Q: What does DFT-PBE give for AlF₅Mn (No. 63)?
A: The formation energy is -3.00 eV per atom.

Q: What does DFT-r2SCAN give for BaIn₂Sb₂ (No. 194)?
A: The V/N is 36.0 Å^3/atom.

Task: estimate the DFT-PBE result for AuO₂Sc (No. 194).
Answer: V/N 14.1 Å^3/atom

Q: What does r2SCAN+rVV10 give for GePdS (No. 29)?
A: The formation energy is -0.51 eV per atom.

Q: What does DFT-r2SCAN give for BNaO₄Si (No. 82)?
A: The V/N is 10.7 Å^3/atom.
As measured, BNaO4Si (P63) has a volume of 10.25 Å³/atom (diffraction).

Q: What does DFT-r2SCAN give for Al₂B₂C (No. 194)?
A: The formation energy is -0.01 eV per atom.

Task: estimate the DFT-PBE result for ClNa₄O₄Ta (No. 15).
Answer: formation energy -2.14 eV per atom

Task: estimate the DFT-r2SCAN result for Hf2Al (I4/mcm).
Answer: crystal density 10.50 g cm⁻³, cohesive energy 5.75 eV per atom and Fermi-level density of states 0.875 per eV per atom
Measurements on it find a density of 10.283 g/cm³ (X-ray).

Task: estimate the DFT-r2SCAN result for B₄BeW (No. 187).
Answer: formation energy -0.07 eV per atom

Q: What does r2SCAN+rVV10 give for Ca₂K₃Se₈Y₃ (No. 6)?
A: The crystal density is 4.08 g cm⁻³, the energy relative to the most stable decomposition products is 35 meV/atom and the cohesive energy is 4.71 eV per atom.

Q: What does DFT-r2SCAN give for FInLi₂O₂ (No. 59)?
A: The formation energy is -2.33 eV per atom.

Q: What does DFT-r2SCAN give for As₂CaMn (No. 129)?
A: The net magnetic moment μ is 0.00 μB/atom.

Task: estimate the r2SCAN+U result for CoF₈Ge (No. 2).
Answer: formation energy -2.13 eV per atom

Q: What does DFT-r2SCAN give for KO₈P₂Ta (No. 12)?
A: The crystal density is 3.68 g cm⁻³, the energy relative to the most stable decomposition products is 21 meV/atom and the cohesive energy is 5.84 eV per atom.

Q: What does DFT-r2SCAN give for B₄Na₂PtRh₃ (No. 21)?
A: The V/N is 14.1 Å^3/atom.

Q: What does DFT-PBE give for Ba₂F₆Mn (No. 225)?
A: The calculated energy band gap is 2.08 eV.

Task: estimate the DFT-HSE06 result for CsAgCd2P2 (C2/m).
Answer: calculated energy band gap 0.71 eV

Task: estimate the r2SCANh result for MnSbF8 (C2).
Answer: formation energy -2.56 eV per atom

Task: estimate the DFT-PBE result for Bi₂Cs₂MgSr (No. 49).
Answer: V/N 45.4 Å^3/atom

Task: estimate the DFT-r2SCAN result for AlNaS₄Zn₂ (No. 121).
Answer: V/N 21.1 Å^3/atom

Task: estimate the DFT-PBE result for Cs2BaTe2 (Cmc21).
Answer: net magnetic moment μ 0.00 μB/atom

Q: What does DFT-r2SCAN give for GaN₅P₂Zn (No. 9)?
A: The V/N is 11.3 Å^3/atom.

Q: What does DFT-r2SCAN give for Cu₃MnPd₄ (No. 229)?
A: The εd of occupied Cu states is -2.09 eV.

Q: What does HSEsol give for Rb₃S₄Ta (No. 217)?
A: The net magnetic moment μ is 0.00 μB/atom.

Q: What does DFT-PBE give for P₄W₅ (No. 87)?
A: The V/N is 15.9 Å^3/atom.

Task: estimate the DFT-r2SCAN result for CaAgCu4O8 (I-4).
Answer: crystal density 5.84 g cm⁻³, energy relative to the most stable decomposition products 40 meV/atom, cohesive energy 4.06 eV per atom and Fermi-level density of states 0.05 per eV per atom

Task: estimate the DFT-HSE06 result for PrHCl2 (P63/mmc) (remark: 4f levels left out).
Answer: calculated minimum vertical gap between the valence and conduction bands 5.35 eV

Task: estimate the DFT-HSE06 result for Ag₂AsAuS₄ (No. 31).
Answer: calculated energy band gap 1.61 eV

Q: What does DFT-r2SCAN give for BCeNi₄ (No. 191) (remark: the magnetic order is undecided)?
A: The net magnetic moment μ is 0.02 μB/atom.

Task: estimate the DFT-PBE result for B₄Mo₄Pt (No. 17).
Answer: crystal density 10.40 g cm⁻³, cohesive energy 6.64 eV per atom and Fermi-level density of states 0.39 per eV per atom

Task: estimate the DFT-r2SCAN result for F₄NaSc (No. 15).
Answer: crystal density 3.10 g cm⁻³, energy relative to the most stable decomposition products 37 meV/atom and cohesive energy 5.27 eV per atom

Q: What does DFT-HSE06 give for TlAcSe2 (Fm-3m)?
A: The calculated energy band gap is 1.51 eV.